We ran PBEsol0 on hexagonal Y₂ScAlO₆ (#187) (P = 6 GPa) and found that its calculated bandgap is 5.61 eV.
As measured, unstrained GeS2 (amorphous) has a refractive index of 2.2 (at 589 nm). When GeS2 (P42/nmc) (-3% biaxial strain in the (001) plane) is calculated with PBE+D3(BJ), the lowest optical phonon frequency at Γ (imaginary shown as negative) is 38.90 cm⁻¹, the ⟨ε∞⟩ is 6.216 and the polarization-averaged long-wavelength refractive index is 2.493.
We ran DFT-LDA on monoclinic SnGe₄SeTe₄ (#8) (-3% (100) biaxial strain, out-of-plane dimension fixed) (remark: doubtful: the gap is so narrow that the bands may be inverted) and found that its hole effective mass mh* harmonically averaged over directions is 0.095 m_0.
When tetragonal Ba₃HfSn₂O₉ (#123) is calculated with DFT (PBE), the V/N is 14.7 Å³/atom.
We ran DFT (PBEsol) on tetragonal W₂GeSiO₈ (#115) and found that its mass per unit volume is 3.285 g/cc, its mean nearest-neighbor separation is 1.747 Å, its unit-cell parameter a is 6.180 Å, its c lattice constant is 7.892 Å and its average W-site bond length (4 nearest neighbors) is 1.834 Å.
We ran PET-MAD-S 1.6 (machine-learned potential) on monoclinic TaNbSi₄ (#3) and found that its bulk modulus B0 is 162 GPa.
We ran PBE0@PBE on tetragonal MgSnO₂ (#99) and found that its calculated smallest direct gap is 3.542 eV.
We ran GW (G₀W₀@PBEsol) on monoclinic WMoS₂Te₂ (#8) and found that its calculated smallest direct gap is 1.468 eV.
As measured, unstrained HfO2 (monoclinic, P21/c) has a smallest direct gap of 5.61 eV (powder, 300 K, diffuse reflectance). When ferroelectric orthorhombic hafnium oxide (under +3% shear between [100] and [010]) is calculated with DFT (PBE), the calculated smallest direct gap is 4.605 eV.
We ran DFT (PBEsol) on trigonal Cu₂InGaO₄ (#164) (+2.4% (0001) biaxial strain, out-of-plane dimension fixed) and found that its strain-induced change in total energy is 10.76 meV atom⁻¹ and its ⟨σ∥⟩ (tension positive) is 5.923 GPa.
When cubic TiCrCo₄ (#216) (-2.25% (001) biaxial strain, out-of-plane dimension fixed) is calculated with MACE-MPA-0 (machine-learned potential), the strain-induced change in total energy is 16.64 meV atom⁻¹ and the ⟨σ∥⟩ (tension positive) is -10.23 GPa.
When tetragonal dicalcium manganate (#142) is calculated with PBE+U, the heat of formation is -2.77 eV per atom.
In the lab, unstrained CuI (F-43m) shows a hole mass of 1.4 m_e (from emission band temperature shift, exciton-electron collision emission). We ran DFT (PBE) on zinc-blende copper(I) iodide (+2% (111) biaxial strain, out-of-plane dimension fixed) and found that its hole effective mass mh* harmonically averaged over directions is 0.447 m_0, its strain-induced change in total energy is 5.946 meV atom⁻¹ and its ⟨σ∥⟩ (tension positive) is 1.635 GPa.
We ran DFT (PBEsol) on tetragonal FePtNi₆ (#123) and found that its V/N is 11.1 Å³/atom.
When orthorhombic Ta₂W₂CN₃ (#44) is calculated with r2SCAN meta-GGA, the longest C–neighbour distance in the first coordination sphere is 2.221 Å.
When In2AlGaMg2O8 (Pm) (+3% uniaxial strain along [001], other dimensions held) is calculated with DFT-LDA (remark: doubtful), the hole effective mass mh* harmonically averaged over directions is 2.563 m_0.